formula & symmetry & experimental value & method & volume [Å3/atom] \\
\hline
(H3O)2UF6 & C2/m & - & r²SCAN+rVV10 & 11.2 \\
LiBrCl$_4$ & P$\bar{1}$ & - & r²SCAN+rVV10 & 24.8 \\
Na$_4$Sc$_3$PuS$_8$ & R$\bar{3}$m & - & r2SCAN & 21.1 \\
Ba3SrNi2 & C2/m & - & r²SCAN+rVV10 & 41.6 \\
ScCuSi & P$\bar{6}$2m & - & r2SCAN & 15.4 \\
BaZn$_4$Sn$_3$ & P4/mmm & - & r2SCAN & 24.1 \\
La2ScRh3As4 & P-4m2 & - & r2SCAN & 19.7 \\
Sr$_6$Au$_5$Sb & Immm & - & r2SCAN & 28.7 \\
Y8Ge3PS4 & R-3m & - & r2SCAN & 23.3 \\
RbY$_5$Se$_8$ & C2/m & - & r²SCAN+rVV10 & 29.9 \\
Sm(OH)$_2$Br & P2$_1$/m & - & r²SCAN+rVV10 & 12.8 \\
ordered Hf$_{0.5}$Zr$_{0.5}$VAs & I4mm & - & r2SCAN & 16.6 \\
NaBaSbSe$_3$ & P2$_1$/c & volume 30.18 Å³/atom (296 K, diffraction) & r²SCAN+rVV10 & 30.1 \\
K4EuP2S8 & Ibam & volume 26.17 Å³/atom (168 K, diffraction) & r²SCAN+rVV10 & 25.3 \\
HfFeAs & P4/nmm & - & r2SCAN & 15.7 \\
La$_8$CuIn$_2$ & C2/m & - & r2SCAN & 31.8 \\
ordered K$_{0.5}$Li$_{1.5}$ThSe$_3$ & C2/m & - & r²SCAN+rVV10 & 26.2 \\
BiCu$_2$F$_8$ & I422 & - & r2SCAN & 13.8 \\
Y$_5$Ir$_3$ & P6$_3$/mcm & - & r2SCAN & 23.4 \\
ScPd$_2$AgGa$_2$ & P$\bar{3}$m1 & - & r2SCAN & 16.4 \\
LaAu$_3$Al & P6$_3$/mmc & - & r2SCAN & 21.4 \\
Na$_2$BeSnCl$_6$ & R3 & - & r²SCAN+rVV10 & 25.4 \\
TaMnIrZn & I-4m2 & - & r2SCAN & 14.8 \\
CrMn2As3 & P2/m & - & r2SCAN & 17.4 \\